Benchmark for alpha-P4S4 (C2/c)

### Density
| source | value | notes |
|---|---|---|
| r2SCAN+rVV10 | 2.26 g/cm³ | calculated |
| r2SCAN+D4 | 2.23 g/cm³ | calculated |
| measured | 2.26 g/cm³ | α |

### Volume
| source | value | notes |
|---|---|---|
| r2SCAN+D4 | 23.41 Å³/atom | calculated |
| r2SCAN+rVV10 | 23.18 Å³/atom | calculated |
| measured | 23.57 Å³/atom | diffraction |